Calculated properties

When RbHSO$_4$ [Pc] is calculated with r2SCAN shifted to the HSE06 gap, the direct-transition absorption onset at α = 1 × 10⁴ cm⁻¹ is 8.70 eV, the computed E$_{onset}$ − E$_g$ is 1.33 eV, the direct-transition absorption onset at α = 10 × 10⁴ cm⁻¹ is 9.56 eV, the 589 nm absorption coefficient due to k-conserving transitions is 0.00 per μm and the theoretical maximum power conversion efficiency of a 0.5 μm thick solar cell from direct absorption is 0.0 %.
When MgAl$_4$O$_7$ [C2/c] is calculated with r²SCAN, the nearest-neighbour Al–O distance is 1.73 angstrom and the nearest-neighbour Mg–O distance is 2.02 angstrom.
When Sr$_2$NiIrGe$_2$ [Ibam] is calculated with r2SCAN+rVV10, the absorption cross section per particle volume (C$_{abs}$/V) for a small sphere immersed in water, 400 to 700 nm is 25 μm²/μm³ and the absorption cross section per particle volume (C$_{abs}$/V) for a small sphere immersed in water, 700 to 1350 nm is 7.8 μm²/μm³.
We ran r²SCAN on Na$_6$PdCl$_8$ [Fm$\bar{3}$m] and found that its cell volume per atom is 23 Å^3/atom.
When Sc$_3$Mg$_2$Ni$_3$ [P6$_3$/mcm] is calculated with r²SCAN, the spectral width of the hyperbolic regime is 0.00 eV and the mean imaginary dielectric constant ε₂ due to interband transitions at wavelengths of 800 to 2500 nm is 46.
We ran r2SCAN+U on Mg$_2$NiWO$_6$ [P2$_1$/c] and found that its average nickel spin moment with its induced spin polarisation included is 2 μ_B.
We ran r2SCAN+rVV10 on Pd3InSb8 [R-3] and found that its elastic constant C$_{11}$ is 125 GPa, its elastic constant C$_{12}$ is 62.9 GPa, its elastic constant C$_{13}$ is 65.2 GPa, its elastic constant C$_{33}$ is 129 GPa, its elastic constant C$_{44}$ is 37.5 GPa and its elastic constant C$_{14}$ is 11.6 GPa.
We ran r2SCAN shifted to the HSE06 gap on Ca$_2$InGaO$_5$ [Cmc2$_1$] and found that its direct-transition absorption onset at α = 1 × 10⁴ cm⁻¹ is 4.29 eV, its computed E$_{onset}$ − E$_g$ is 0.21 eV, its direct-transition absorption onset at α = 10 × 10⁴ cm⁻¹ is 5.14 eV, its 589 nm absorption coefficient due to k-conserving transitions is 0.00 per μm and its theoretical maximum power conversion efficiency of a 0.5 μm thick solar cell from direct absorption is 0.0 %.
When Rb$_3$KTc$_2$O$_8$ [P$\bar{3}$m1] is calculated with r²SCAN, the energy above the hull (EAH) is 8 meV/atom, the cohesion energy is 4.57 eV per atom and the density is 3.73 g/cm³.
We ran r²SCAN on Rh$_2$IrS$_6$ [C2/m] and found that its ⟨V$_{Bader}$⟩(Rh) is 14.0 Å3, its ⟨V$_{Bader}$⟩(Ir) is 15.5 Å3 and its ⟨V$_{Bader}$⟩(S) is 17.3 Å3.
When Fe4CoGe2 [R-3m] is calculated with r²SCAN, the net magnetization is 1.52 T and the spin polarisation at the Fermi level is -32 %.
We ran r²SCAN on Ba$_2$RuN$_2$ [I4/mmm] and found that its elastic constant C$_{11}$ is 97.3 GPa, its elastic constant C$_{12}$ is 41.9 GPa, its elastic constant C$_{13}$ is 40.0 GPa, its elastic constant C$_{33}$ is 114 GPa, its elastic constant C$_{44}$ is 17.0 GPa and its elastic constant C$_{66}$ is 41.0 GPa.
We ran r2SCAN+rVV10 on CaLaY$_2$As$_4$ [P2/m] and found that its g(E$_F$) is 0.47 per eV per atom.
We ran r2SCAN+rVV10 on Hg·NH3 [Aem2] and found that its average QTAIM charge of Hg is 0.01 e, its average QTAIM charge of N is -1.18 e and its average QTAIM charge of H is 0.39 e.
We ran HSE on K$_3$PaSn$_2$O$_6$ [P$\bar{3}$m1] and found that its computed E$_{gap}$ is 3.2 eV.
We ran r2SCAN+rVV10 on Cs$_2$NaRhCl$_6$ [Fm$\bar{3}$m] and found that its nearest-neighbour Rh–Cl distance is 2.36 angstrom, its nearest-neighbour Na–Cl distance is 2.74 angstrom and its nearest-neighbour Cs–Cl distance is 3.61 angstrom.
We ran r2SCAN+rVV10 on NiFe$_2$Te$_2$ [Ibam] and found that its average QTAIM charge of Ni is -0.15 e, its average QTAIM charge of Fe is 0.49 e and its average QTAIM charge of Te is -0.42 e.
When ScHfZn4 [F-43m] is calculated with r²SCAN, the nearest-neighbour Zn–Zn distance is 2.58 angstrom, the nearest-neighbour Hf–Zn distance is 3.03 angstrom and the nearest-neighbour Sc–Zn distance is 3.03 angstrom.
We ran r²SCAN on Rb2CuF4 [Cmce] and found that its total magnetic moment per atom is 0.1 Bohr magnetons per atom.
We ran r²SCAN on VMoMn$_4$ [C2] and found that its V 3d orbital occupancy per atom is 3.9, its V 3d-band center vs. E$_F$ (occupied states) is -1.54 eV, its Mo 4d orbital occupancy per atom is 5.5, its Mo 4d-band center vs. E$_F$ (occupied states) is -2.05 eV, its Mn 3d orbital occupancy per atom is 5.7 and its Mn 3d-band center vs. E$_F$ (occupied states) is -2.88 eV.
We ran r²SCAN on beta-MgAgSb (remark: metallic, and in good metals electrons carry most of the heat) and found that its B/G is 3.46, its longitudinal wave velocity is 3.67 km/s, its shear sound velocity is 1.68 km/s, its Debye sound velocity v$_D$ is 1.89 km/s, its characteristic Debye temperature Θ is 200 K and its amorphous limit of the lattice thermal conductivity is 0.50 W m⁻¹ K⁻¹. Experiment gives MgAgSb (I-4c2) a longitudinal speed of sound of 3.36 km/s and a transverse speed of sound of 1.715 km/s.
When K$_2$CeYO$_4$ [P2/m] is calculated with r2SCAN+U, the maximum local spin magnetic moment μ$_{spin}$ within a sphere is 0.92 μ_B.
When ScPoBr [Pmmn] is calculated with r2SCAN+rVV10, the formation enthalpy is -1.5 eV per atom.
When WPO$_5$ [P2$_1$2$_1$2$_1$] is calculated with r2SCAN+U, the effective mass of holes in the a direction is 0.58 m_0, the b-axis hole mass m$_h$,b is 8.6 m_0 and the hole effective mass along c is 47 m_0.
When Mn$_8$N [P4$_2$/mnm] is calculated with r²SCAN, the cell volume per atom is 14 Å^3/atom.
We ran r²SCAN on Ca3C3Cl2 [Cmcm] and found that its electron density-of-states effective mass is 0.89 m_0, its effective density of states at the conduction band edge at 300 K is 2.1e+19 per cm³, its energy offset of the second conduction band from the first is 0.48 eV, its m$_h$* is 1.7 m_0, its hole DOS effective mass is 2.3 m_0 and its effective density of states at the valence band edge at 300 K is 8.8e+19 per cm³.
We ran r2SCAN+SOC on La$_3$SnO$_6$ [R$\bar{3}$] and found that its SOC-induced valence-band spin splitting is 0.00 meV, its valence-band spin-splitting coefficient α is 0.00 eV Å, its conduction-electron spin splitting is 0.00 meV and its k-linear conduction-band spin-splitting coefficient is 0.00 eV Å.
When inverse Heusler Mn2NiGa [F-43m] is calculated with r²SCAN, the nearest-neighbour Mn–Ga distance is 2.56 angstrom, the nearest-neighbour Mn–Mn distance is 2.56 angstrom and the nearest-neighbour Mn–Ni distance is 2.56 angstrom.
We ran r²SCAN on LaBO3 [Ama2] and found that its EFG V$_{zz}$ (La) is -21.0 ×10²¹ V/m², its electric field gradient asymmetry η at the lanthanum nucleus is 0.53, its La quadrupolar coupling magnitude is 104 MHz, its highest NQR transition frequency for La is 21.7 MHz, its EFG V$_{zz}$ (B) is 2.67 ×10²¹ V/m² and its electric field gradient asymmetry η at the boron nucleus is 0.01.
We ran r²SCAN on ZrMn$_5$Al [Pnma] and found that its nearest-neighbour Mn–Mn distance is 2.42 angstrom, its nearest-neighbour Mn–Al distance is 2.60 angstrom and its nearest-neighbour Zr–Mn distance is 2.90 angstrom.
When HoPdGa$_2$ [Cmcm] is calculated with r²SCAN, the Ga quadrupolar coupling magnitude is 15.7 MHz and the highest NQR transition frequency for Ga is 7.94 MHz.
When Li$_3$(TeO$_3$)(OH) [P2$_1$/m] is calculated with r2SCAN+rVV10, the nearest-neighbour H–O distance is 0.96 angstrom, the nearest-neighbour Te–O distance is 1.87 angstrom and the nearest-neighbour Li–O distance is 1.89 angstrom.